Computed values

crystal; space group; case; functional; result; measured
ordered In2.5Ga0.5Te4; I-4; ε_[001] = -3%, uniaxial; r²SCAN; "cell length a 10.26 Å; c-axis length 8.738 Å; crystal density 6.005 g/cm3; average nearest-neighbor distance 2.818 Å; shortest bond length from In to its first coordination sphere 2.836 Å; distance from In to its farthest first-shell neighbor 3.200 Å"; -
Mg2SbPO6; Cmcm; -; r²SCAN; "cell length a 7.782 Å; b 11.90 Å; c-axis length 5.215 Å; crystal density 4.087 g/cm3; average nearest-neighbor distance 1.777 Å"; -
BaNb5O8; P4/m; -; r²SCAN; "cell length a 6.623 Å; c-axis length 4.119 Å; crystal density 6.709 g/cm3; average nearest-neighbor distance 2.131 Å; shortest bond length from O to its first coordination sphere 2.062 Å; distance from O to its farthest first-shell neighbor 2.160 Å"; -
In3TiSn2O6; C2/m; C2/m order with 67% unlike pairs; r²SCAN; "cell length a 5.740 Å; b 9.641 Å; c-axis length 6.854 Å; crystal density 6.611 g/cm3; average nearest-neighbor distance 2.110 Å"; -
Pt8Li; I4/mmm; -; r²SCAN; "cell length a 8.274 Å; c-axis length 3.896 Å; crystal density 19.52 g/cm3; average nearest-neighbor distance 2.699 Å"; -
NiAs-type beryllium telluride; -; at a pressure of 20 GPa; r²SCAN; "cell length a 3.601 Å; c-axis length 5.692 Å; crystal density 7.100 g/cm3; average nearest-neighbor distance 2.519 Å; shortest bond length from Te to its first coordination sphere 2.519 Å; distance from Te to its farthest first-shell neighbor 2.519 Å"; BeTe (zincblende, F-43m) at ambient pressure: density = 5.09 g/cm³ (calculated density)
BiTiZr2; Cmcm; ε_[001] = -0.75%, uniaxial; PBEsol; "cell length a 3.930 Å; b 20.11 Å; c-axis length 4.397 Å; crystal density 8.393 g/cm3; average nearest-neighbor distance 2.891 Å; shortest bond length from Zr to its first coordination sphere 2.961 Å"; -
Ga2InAu2; P63/mmc; -; r²SCAN; "cell length a 4.218 Å; c-axis length 13.08 Å; crystal density 10.68 g/cm3; average nearest-neighbor distance 2.667 Å; shortest bond length from Au to its first coordination sphere 2.622 Å; distance from Au to its farthest first-shell neighbor 2.942 Å"; a = 4.205, c = 12.967 Å (powder X-ray diffraction)
ZrHfSc6Mg4; I4/mmm; biaxially strained by -1% in the (001) plane; r²SCAN; "cell length a 4.566 Å; c-axis length 26.95 Å; crystal density 3.763 g/cm3; average nearest-neighbor distance 3.178 Å; shortest bond length from Mg to its first coordination sphere 3.188 Å; distance from Mg to its farthest first-shell neighbor 3.253 Å"; -
ReSTe; F-43m; +3% biaxial strain in the (111) plane; r²SCAN; "cell length a 10.28 Å; crystal density 8.466 g/cm3; average nearest-neighbor distance 2.502 Å; shortest bond length from Re to its first coordination sphere 2.331 Å; distance from Re to its farthest first-shell neighbor 2.336 Å; out-of-plane strain ε_⊥ for the (111) orientation -1.722 %"; unstrained ReSTe (F-43m): a = 10.057 Å (diffraction)
In3Ru; P42/mnm; biaxially strained by +2% in the (110) plane; HSE06; "cell length a 7.036 Å; c-axis length 7.411 Å; crystal density 8.071 g/cm3; average nearest-neighbor distance 2.685 Å; shortest bond length from Ru to its first coordination sphere 2.626 Å; distance from Ru to its farthest first-shell neighbor 3.147 Å"; unstrained In3Ru (P42/mnm): a = 6.995, c = 7.236 Å (powder X-ray diffraction)
BiLa2As; P4/mmm; at a pressure of 2 GPa; r²SCAN; "cell length a 4.505 Å; c-axis length 6.376 Å; crystal density 7.209 g/cm3; average nearest-neighbor distance 3.185 Å; shortest bond length from As to its first coordination sphere 3.185 Å; distance from As to its farthest first-shell neighbor 3.188 Å"; -
Rh6Ru2Cr; C2/m; biaxially strained by -1.2% in the (001) plane; r²SCAN; "cell length a 13.76 Å; b 2.651 Å; c-axis length 6.709 Å; crystal density 12.17 g/cm3; average nearest-neighbor distance 2.597 Å; shortest bond length from Rh to its first coordination sphere 2.573 Å"; -
Pb2SiC; R3m; at 0.5 GPa; r²SCAN; "cell length a 3.380 Å; c-axis length 52.36 Å; crystal density 8.739 g/cm3; average nearest-neighbor distance 2.376 Å; shortest bond length from Si to its first coordination sphere 1.772 Å; distance from Si to its farthest first-shell neighbor 2.007 Å"; -
Cs2Ca2PAs; P4mm; -; HSE06; "cell length a 5.143 Å; c-axis length 8.212 Å; crystal density 3.455 g/cm3; average nearest-neighbor distance 3.194 Å"; -
tetragonal calcium titanate; -; -; HSE06; "cell length a 5.362 Å; c-axis length 7.754 Å; crystal density 4.051 g/cm3; average nearest-neighbor distance 2.039 Å; shortest bond length from Ca to its first coordination sphere 2.435 Å; distance from Ca to its farthest first-shell neighbor 2.681 Å"; "a = 5.498, c = 7.783 Å (tetragonal, high-temperature phase, between 1498 and 1634 K); CaTiO3 (orthorhombic perovskite, Pnma): density = 4.03 g/cm³"
LaYFe2CGe2; Cm; -; r²SCAN; "cell length a 10.89 Å; b 4.030 Å; c-axis length 7.008 Å; crystal density 6.858 g/cm3; average nearest-neighbor distance 2.192 Å; conventional unit cell angle β 128.6 degrees"; -
HfTiCu; P4/nmm; -; r²SCAN; "cell length a 3.066 Å; c-axis length 10.73 Å; crystal density 9.546 g/cm3; average nearest-neighbor distance 2.724 Å"; -
Ga2Ca2O5; Ima2; biaxially strained by -2% in the (001) plane; r²SCAN; "cell length a 14.33 Å; b 5.477 Å; c-axis length 5.446 Å; crystal density 4.656 g/cm3; average nearest-neighbor distance 1.962 Å; shortest bond length from Ca to its first coordination sphere 2.277 Å"; -
NiPt3Co2Fe6; Amm2; biaxially strained by +2.25% in the (100) plane; PBEsol; "cell length a 3.442 Å; b 5.365 Å; c-axis length 16.01 Å; crystal density 12.32 g/cm3; average nearest-neighbor distance 2.502 Å; shortest bond length from Fe to its first coordination sphere 2.430 Å"; -
Ti3TaP4; C2; at a pressure of 16 GPa; r²SCAN; "cell length a 4.565 Å; b 11.00 Å; c-axis length 4.563 Å; crystal density 6.501 g/cm3; average nearest-neighbor distance 2.429 Å; shortest bond length from P to its first coordination sphere 2.422 Å"; -
Hg3ZnS2Se2; Cmm2; -; r²SCAN; "cell length a 8.339 Å; b 8.422 Å; c-axis length 5.921 Å; crystal density 7.102 g/cm3; average nearest-neighbor distance 2.469 Å"; -
Cu2PdTe6; P-31m; biaxially strained by +1.5% in the (0001) plane; r²SCAN; "cell length a 7.083 Å; c-axis length 5.062 Å; crystal density 7.544 g/cm3; average nearest-neighbor distance 2.719 Å; shortest bond length from Cu to its first coordination sphere 2.727 Å; distance from Cu to its farthest first-shell neighbor 2.727 Å"; -
SiNH6F; R3m; at a pressure of 2 GPa; HSE06+D3; "cell length a 4.489 Å; crystal density 1.342 g/cm3; average nearest-neighbor distance 1.294 Å; distance from H to its farthest first-shell neighbor 1.466 Å; ΔV/V -9.694 %"; -
MoNb2S2Se4; P3m1; ε_[11-20] = +1.2%, uniaxial; rev-vdW-DF2; "cell length a 3.349 Å; c-axis length 19.55 Å; crystal density 5.740 g/cm3; average nearest-neighbor distance 2.540 Å; shortest bond length from S to its first coordination sphere 2.449 Å; distance from S to its farthest first-shell neighbor 2.464 Å"; -
Si (silicon); C2/m; -; r²SCAN; "cell length a 13.83 Å; b 3.846 Å; c-axis length 6.333 Å; crystal density 2.231 g/cm3; average nearest-neighbor distance 2.338 Å; conventional unit cell angle β 96.79 degrees"; Si (cubic, Fd-3m): density = 2.33 g/cm³ (298 K)
AuSb3O6; P2/m; at a pressure of 10 GPa; PBEsol; "cell length a 3.749 Å; b 5.465 Å; c-axis length 6.605 Å; crystal density 8.274 g/cm3; average nearest-neighbor distance 2.074 Å; shortest bond length from O to its first coordination sphere 1.980 Å"; -
W3N; P6322; -; r²SCAN; "cell length a 5.088 Å; c-axis length 4.740 Å; crystal density 17.67 g/cm3; average nearest-neighbor distance 2.098 Å; shortest bond length from N to its first coordination sphere 2.098 Å; distance from N to its farthest first-shell neighbor 2.098 Å"; -
SnGe4SiN8; I-4; -; r²SCAN; "cell length a 6.869 Å; c-axis length 6.892 Å; crystal density 5.611 g/cm3; average nearest-neighbor distance 1.815 Å"; -
K2Ti4O9; C2/m; at 8 GPa; HSE06; "cell length a 17.40 Å; b 3.731 Å; c-axis length 11.76 Å; crystal density 3.755 g/cm3; average nearest-neighbor distance 1.912 Å; shortest bond length from Ti to its first coordination sphere 1.689 Å"; K2Ti4O9 (C2/m): a = 18.25, b = 3.79, c = 12.01 Å (on the paper's own axes)
Al2SrCa2As4; C2/m; -; PBEsol; "cell length a 15.59 Å; b 4.026 Å; c-axis length 7.364 Å; crystal density 3.988 g/cm3; average nearest-neighbor distance 2.658 Å; conventional unit cell angle β 110.1 degrees"; -
Mg6Pb2Se4Te3S; Fmm2; biaxially strained by -3% in the (001) plane; HSE06; "cell length a 8.491 Å; b 8.612 Å; c-axis length 26.76 Å; crystal density 4.381 g/cm3; average nearest-neighbor distance 2.629 Å; shortest bond length from Te to its first coordination sphere 2.745 Å"; -